Formula & Symmetry & Case & experimental value & Method & Remark & Result \\
\hline
C15 HfZn2 & Fd-3m & - & - & LAK & - & formation energy -0.28 eV per atom \\
Nb$_4$AlC$_3$ & P6$_3$/mmc, #194 & - & shear modulus = 127 GPa, Young's modulus = 306 GPa, Poisson's ratio = 0.2 (413 MAX phase) & BLYP & - & isotropic shear modulus 132 GPa; isotropic Young's modulus 323 GPa; isotropic Poisson's ratio 0.225; elastic constant C11 386 GPa; elastic constant C12 111 GPa; elastic constant C13 116 GPa \\
hexagonal NbSi$_2$ & - & - & a = 4.797 Å (hexagonal) & rVV10 & - & lattice constant a 4.839 Å; lattice constant c 6.636 Å \\
beta-SrCN$_2$ & - & - & - & r2SCAN meta-GGA & - & cohesive energy 5.72 eV per atom \\
Bi$_3$(TeO$_6$)(BO$_3$) & P6$_3$, #173 & - & volume = 13.97 Å³/atom (293 K, diffraction) & r2SCANh & - & volume 14.0 Å³ per atom \\
spinel Ni$_3$S$_4$ & - & - & - & r2SCAN+D3 & D3 may have made this false & spin moment of Ni 0.36 μB \\
CsBiGeS$_4$ & P2$_1$/c, #14 & - & - & HSE06, corrected for spin-orbit coupling & - & calculated least direct gap 2.58 eV \\
α-KYbW$_2$O$_8$ & - & - & - & revPBE+D3 & - & formation energy -2.34 eV per atom \\
MnNb2O6 & Pbcn & - & volume = 11.73 Å³/atom (diffraction) & r2SCANh & - & volume 11.7 Å³ per atom \\
orthorhombic BaBr$_2$ & Pnma, #62 & - & volume = 33.90 Å³/atom (diffraction) & vdW-DF3-opt2 & - & volume 33.2 Å³ per atom \\
B2 HoRh & - & - & a = 3.377 Å (CsCl type, 298 K) & MS2 & - & lattice constant a 3.363 Å \\
Zn2In2S5 & R3m & - & a = 3.85, c = 46.27 Å (IIIa, 300 K) & r2SCAN+D4 & - & lattice constant a 3.868 Å; lattice constant c 45.514 Å \\
3R-AgGaO$_2$ & - & - & - & revPBE+D3 & - & formation energy -1.19 eV per atom \\
otavite (CdCO$_3$) & - & - & a = 4.92, c = 16.298 Å (diffraction) & BLYP & - & lattice constant a 5.041 Å; lattice constant c 16.883 Å \\
perovskite NaOsO$_3$ & - & - & - & DFT (PBEsol) & - & isotropic shear modulus 93.2 GPa; isotropic Young's modulus 234 GPa; isotropic Poisson's ratio 0.257; elastic constant C11 282 GPa; elastic constant C12 70.4 GPa; elastic constant C13 146 GPa \\
α-Zn$_3$P$_2$ & P4$_2$/nmc, #137 & - & formation enthalpy = -0.359 eV per atom (give or take 0.022, from black phosphorus, at 298 K, from electromotive forces of galvanic cells) & r2SCANh & - & formation energy -0.30 eV per atom \\
TbInO3 & P63cm & on the r2SCAN structure & - & an optimally tuned hybrid & 4f levels left out & calculated band gap 4.24 eV \\
LiV$_3$O$_8$ & P2$_1$/m, #11 & - & volume = 11.48 Å³/atom (diffraction) & r2SCAN0 & - & volume 11.0 Å³ per atom \\
Nb$_2$C & Pnma, #62 & - & - & r2SCAN meta-GGA & - & volume 14.1 Å³ per atom \\
K$_2$Mo$_3$O$_{10}$ & C2/c, #15 & - & static permittivity = 5.6 (ceramic, microwave frequency, sintered at 520 °C) & HSE06 hybrid DFT & - & static dielectric constant 9.8 \\
chalcopyrite CuGaTe$_2$ & - & - & band gap = 1.23 eV (chalcopyrite) & HSEsol & - & calculated band gap 1.40 eV \\
Ti$_2$AlN MAX phase & - & - & longitudinal speed of sound = 8553 m/s (211 MAX phase), transverse speed of sound = 5328 m/s (211 MAX phase), Debye temperature = 761 K (211 MAX phase, calorimetric) & BLYP & - & longitudinal speed of sound 8.22 km/s; transverse speed of sound 5.02 km/s; Debye temperature 690 K \\
Co$_2$TiGa & Fm$\bar{3}$m, #225 & - & volume = 12.47 Å³/atom (diffraction) & rVV10 & - & volume 12.6 Å³ per atom \\
YbP & Fm-3m & - & a = 5.551 Å (diffraction) & rVV10 & - & lattice constant a 5.641 Å \\
CuSe$_3$Br & Pmna, #53 & - & a = 14.363, b = 4.488, c = 7.696 Å (diffraction, on the paper's own axes) & r2SCAN+rVV10 & - & lattice constant a 14.340 Å; lattice constant b 4.555 Å; lattice constant c 7.615 Å \\
Ti$_2$CS MAX phase & - & - & bulk modulus = 140 GPa (hexagonal MAX phase, polycrystal, 298 K, sound velocities) & revPBE & - & bulk modulus 171 GPa \\
rock-salt AgBr & Fm-3m & - & formation enthalpy = -100.4 kJ/mol (298.15 K) & DFT (PBEsol) & - & formation energy -0.27 eV per atom \\
L21 Cu$_2$MnAl & - & - & - & optB86b-vdW & - & formation energy -0.12 eV per atom \\
zircon-type GdVO$_4$ & - & - & bulk modulus = 114.6 GPa (powder, ultrasonic measurements) & HSE06+D3 & - & bulk modulus 141 GPa \\
Li$_2$SO$_4$·H$_2$O & P2$_1$, #4 & single point on the r2SCAN geometry & - & LC-ωPBE & - & calculated least direct gap 13.45 eV \\
Pd(IO$_3$)$_2$ & Pbca, #61 & - & volume = 14.76 Å³/atom (293 K, diffraction) & r2SCAN+D4 & - & volume 14.7 Å³ per atom \\
rocksalt BaS & - & - & smallest direct gap = 3.94 eV (NaCl type, single crystal, 2 K, direct gap at X point) & r2SCAN0 & - & calculated least direct gap 4.17 eV \\